First-principles data

[r²SCAN+rVV10] LaAsSe (C2/m): V/N = 25.7 Å³ per atom
[r2SCAN meta-GGA] NdZr3Ta2 (Cmcm): V/N = 23.0 Å³ per atom
[r2SCAN meta-GGA] BaY2TiO6 (P2_1): V/N = 13.5 Å³ per atom
[r2SCAN meta-GGA] MnRhAl2 (I4/mmm): V/N = 13.6 Å³ per atom
[r2SCAN meta-GGA] Ti3W2B4C3 (P-6m2): V/N = 9.4 Å³ per atom
[r2SCAN meta-GGA] CaGeO4 (P1): V/N = 14.2 Å³ per atom
[r2SCAN meta-GGA] NaTi2Ge2NOF18 (P21): V/N = 13.6 Å³ per atom
[r2SCAN meta-GGA] L12 Ti3Al (Pm-3m): V/N = 16.6 Å³ per atom [experimental value: Ti3Al (P63/mmc): volume = 16.72 Å³/atom (300 K, diffraction)]
[r2SCAN meta-GGA] InGaTiO5 (Pnma): V/N = 10.9 Å³ per atom
[r2SCAN meta-GGA] ThPtSn (F-43m): V/N = 26.2 Å³ per atom
[r2SCAN meta-GGA] Pd6VSe2S6 (R3): V/N = 18.6 Å³ per atom
[r2SCAN meta-GGA] WMo2Ni3Si3 (Pnma): V/N = 12.6 Å³ per atom
[r2SCAN meta-GGA] Mg3Si4(BF4)6F16 (C2): V/N = 13.8 Å³ per atom
[DFT (PBEsol)] K2O (Pnma): V/N = 19.7 Å³ per atom [experimental value: K2O (Fm-3m): volume = 22.22 Å³/atom (diffraction)]
[r2SCAN meta-GGA] SrInRhO4 (P2_1/m): V/N = 14.2 Å³ per atom
[r2SCAN meta-GGA] NbWMn6 (Cmme): V/N = 15.6 Å³ per atom
[r2SCAN meta-GGA] SnGeAs2 (I-42d): V/N = 25.6 Å³ per atom
[r²SCAN+rVV10] Nb2MoO7 (C2/m): V/N = 13.5 Å³ per atom
[r²SCAN+rVV10] PtO2(NO2)(NO3) (P2_1/m): V/N = 11.8 Å³ per atom
[r²SCAN+U] CaSmNiFeO6 (P-1): V/N = 10.9 Å³ per atom
[r²SCAN+rVV10] AuVSe3 (P-1): V/N = 24.9 Å³ per atom
[DFT (PBEsol)] Ta2NbCoP2S2 (R3m): V/N = 15.3 Å³ per atom
[r²SCAN+U] Na6Li2Co5MnW6O28 (Cm): V/N = 13.4 Å³ per atom
[r2SCAN meta-GGA] SrZnSn5 (Cmc2_1): V/N = 31.7 Å³ per atom
[r2SCAN meta-GGA] Ca3AlAs3 (P6_3/m): V/N = 28.1 Å³ per atom
[r2SCAN meta-GGA] PbPtSe (P2_13): V/N = 22.2 Å³ per atom
[r2SCAN meta-GGA] NiGa2Al2O8 (C2/m), spin-unpolarized: V/N = 9.6 Å³ per atom
[r2SCAN meta-GGA] BaSrInF7 (Pnma): V/N = 14.9 Å³ per atom
[r2SCAN meta-GGA] W3N5 (C2/m): V/N = 11.3 Å³ per atom
[r²SCAN+U+rVV10] La2BiNiO6 (P-1): V/N = 14.0 Å³ per atom
[r2SCAN meta-GGA] Cs4RbAu4 (I4/m): V/N = 52.1 Å³ per atom
[r2SCAN meta-GGA] Sc3MgSi (Cmcm): V/N = 22.0 Å³ per atom